{"formula": "A15 W", "case": "-1.2% biaxial strain in the (110) plane", "xc": "MACE-MPA-0 (machine-learned potential)", "remark": "without LO-TO splitting", "top optical phonon [cm⁻¹]": 201}
{"formula": "RbHS", "sg": "Cmcm", "case": "+2% biaxial strain in the (001) plane", "xc": "r2SCAN+D3(BJ)", "remark": "without LO-TO splitting", "top optical phonon [cm⁻¹]": 2641}
{"formula": "Tl2PdHgCl6", "sg": "C2/m", "case": "+3% shear strain between [001] and [010]", "xc": "r²SCAN", "remark": "without LO-TO splitting", "top optical phonon [cm⁻¹]": 353}
{"formula": "Y2Se3", "sg": "R-3c", "xc": "PET-MAD-S 1.6 (machine-learned potential)", "remark": "without LO-TO splitting", "top optical phonon [cm⁻¹]": 203}
{"formula": "Rb2MgSiTe4", "sg": "I-42m", "xc": "PBEsol", "remark": "without LO-TO splitting", "top optical phonon [cm⁻¹]": 344}
{"formula": "InGa2SbAs4", "sg": "Pmm2", "xc": "MACE-MPA-0 (machine-learned potential)", "remark": "without LO-TO splitting", "top optical phonon [cm⁻¹]": 232}
{"formula": "CaMg2Sb2", "sg": "P-3m1", "case": "at 4 GPa", "xc": "LDA", "remark": "without LO-TO splitting", "top optical phonon [cm⁻¹]": 270}
{"formula": "fluorite-type PtSn2", "case": "+1% biaxial strain in the (111) plane", "xc": "PET-OMAD-S (machine-learned potential)", "remark": "without LO-TO splitting", "top optical phonon [cm⁻¹]": 144}
{"formula": "TiSnS2Te2", "sg": "C2", "xc": "PET-OMat-S (machine-learned potential)", "remark": "without LO-TO splitting", "top optical phonon [cm⁻¹]": 424}
{"formula": "NiTi", "sg": "P21/m", "case": "+2% uniaxial strain along [100], other dimensions held", "xc": "HSE06", "remark": "without LO-TO splitting", "top optical phonon [cm⁻¹]": 252}
{"formula": "FePt2Hg", "sg": "P4/mmm", "xc": "SOGGA", "remark": "without LO-TO splitting", "top optical phonon [cm⁻¹]": 266}
{"formula": "NaCdSb", "sg": "P4/nmm", "xc": "PBEsol", "remark": "without LO-TO splitting", "top optical phonon [cm⁻¹]": 161}
{"formula": "ordered In0.5Ga0.5As0.75Sb0.25", "sg": "P3m1", "xc": "PET-OMAD-S (machine-learned potential)", "remark": "without LO-TO splitting", "top optical phonon [cm⁻¹]": 241}
{"formula": "anti-CdI2-type Ti2O", "sg": "P-3m1", "case": "+4.5% shear strain between [11-20] and [1-100]", "xc": "BEEF-vdW", "remark": "without LO-TO splitting", "top optical phonon [cm⁻¹]": 483}
{"formula": "SrAgSn", "sg": "P63/mmc", "xc": "MACE-MPA-0 (machine-learned potential)", "remark": "without LO-TO splitting", "top optical phonon [cm⁻¹]": 129}
{"formula": "LuPd4In", "sg": "F-43m", "xc": "r²SCAN", "remark": "without LO-TO splitting", "top optical phonon [cm⁻¹]": 297}
{"formula": "Pb2CdS2Se", "sg": "I4/mmm", "xc": "PET-MAD-S 1.6 (machine-learned potential)", "remark": "without LO-TO splitting", "top optical phonon [cm⁻¹]": 199}
{"formula": "KCdF2Br", "sg": "P4/mmm", "xc": "PET-MAD-S 1.6 (machine-learned potential)", "remark": "without LO-TO splitting", "top optical phonon [cm⁻¹]": 381}
{"formula": "RbNa2YCl6", "sg": "R3", "xc": "PET-OMAD-S (machine-learned potential)", "remark": "without LO-TO splitting", "top optical phonon [cm⁻¹]": 260}
{"formula": "Hf2TaC3", "sg": "P-3m1", "xc": "r²SCAN", "remark": "without LO-TO splitting", "top optical phonon [cm⁻¹]": 667}
{"formula": "tetragonal CaWO4", "expt.": "highest zone-centre phonon 912 cm⁻¹ (scheelite, quoted from earlier observation)", "xc": "HISS", "remark": "without LO-TO splitting", "top optical phonon [cm⁻¹]": 979}
{"formula": "InYTe2", "sg": "R3m", "case": "on the lattice of InBiTe2", "xc": "vdW-DF2", "remark": "without LO-TO splitting", "top optical phonon [cm⁻¹]": 148}
{"formula": "InGa2Sb3", "sg": "C2/m", "xc": "PET-OMAD-S (machine-learned potential)", "remark": "without LO-TO splitting", "top optical phonon [cm⁻¹]": 228}
{"formula": "Cd6ZnSe7", "sg": "R3m", "xc": "r²SCAN", "remark": "without LO-TO splitting", "top optical phonon [cm⁻¹]": 224}